Computed values

* tetragonal BaCuO<sub>2</sub>SeSr (I4/mmm): DFT (r2SCAN) heat of formation -2.0 eV/atom
* orthorhombic Al<sub>2</sub>In<sub>2</sub>NP<sub>3</sub> (Pmm2): vdW-DF-C09 (remark: doubtful: it includes the strain energy of another functional's geometry) heat of formation -0.4 eV/atom
* Zr4C3O (Pm-3m): DFT (r2SCAN) heat of formation -1.5 eV/atom
* C15 LaPt<sub>2</sub>: vdW-DF3-opt1 heat of formation -1.1 eV/atom
* IrGe (Pnma): DFT (LDA) (remark: doubtful: it includes the strain energy of another functional's geometry) heat of formation -0.3 eV/atom; vs observed: formation enthalpy -66.2 kJ/mol (by direct synthesis calorimetry)
* cubic HfNi<sub>3</sub> (Pm-3m): PET-OMat-S (machine-learned potential) heat of formation -0.5 eV/atom; vs observed: HfNi3 (P63/mmc): formation enthalpy -200 kJ/mol
* monoclinic AsPb<sub>4</sub>Sb<sub>3</sub>Sr<sub>2</sub> (Cm): LAK (remark: doubtful: it includes the strain energy of another functional's geometry) heat of formation -0.5 eV/atom
* trigonal FLi<sub>2</sub>O<sub>2</sub>Rh (P-3m1): RPA@r2SCAN heat of formation -2.0 eV/atom
* tetragonal AlCu<sub>4</sub>GaScTi (P4/mmm): PET-OMAD-S (machine-learned potential) heat of formation -0.4 eV/atom
* trigonal FMnSe (P3m1): DFT (r2SCAN) (remark: doubtful: it includes the strain energy of another functional's geometry) heat of formation -1.5 eV/atom
* tetragonal BaK<sub>2</sub>O<sub>4</sub>Pt (I-4m2): OFR2 heat of formation -1.5 eV/atom
* tetragonal HNaO<sub>4</sub>Se (I-4): DFT (PBEsol) heat of formation -0.8 eV/atom; vs observed: HNaO4Se (phase not stated): formation enthalpy -821.4 kJ/mol (298 K)
* orthorhombic Mg<sub>3</sub>STe<sub>3</sub>Zn (Pmm2): DFT (PBEsol) heat of formation -0.8 eV/atom
* rhombohedral AgCd<sub>2</sub>Ga (R3m): DFT (PBEsol) heat of formation 0.0 eV/atom
* tetragonal Pb<sub>7</sub>Pd<sub>5</sub> (I4mm): hybrid DFT (HSE06) heat of formation -0.3 eV/atom
* tetragonal Ag<sub>2</sub>O<sub>5</sub>Sc<sub>2</sub>Se<sub>2</sub>Sr<sub>3</sub> (I4/mmm): DFT (LDA) (remark: doubtful: it includes the strain energy of another functional's geometry) heat of formation -2.6 eV/atom
* BaAs2InS4 (I222): PET-OMat-S (machine-learned potential) heat of formation -0.6 eV/atom
* monoclinic F<sub>4</sub>InKTl<sub>2</sub> (Pm): DFT (LDA) heat of formation -2.0 eV/atom
* CdMn2TiO6 (R3): OFR2 (remark: doubtful: it includes the strain energy of another functional's geometry) heat of formation -2.1 eV/atom
* monoclinic AsGe<sub>5</sub>Ti<sub>3</sub> (C2): optPBE-vdW heat of formation -0.4 eV/atom
* GaAlTe3 (Cc): PET-MAD-S 1.6+D3(BJ) (machine-learned potential) heat of formation -0.5 eV/atom
* MgZn3S2Se2 (Amm2): PET-OMat-S (machine-learned potential) heat of formation -0.9 eV/atom
* Cu2CdSiSe2Te2 (C2): hybrid DFT (HSE06) heat of formation -0.4 eV/atom
* monoclinic HfO<sub>4</sub>ScTi<sub>2</sub> (P2/m): hybrid DFT (HSE06) (remark: doubtful: it includes the strain energy of another functional's geometry) heat of formation -2.4 eV/atom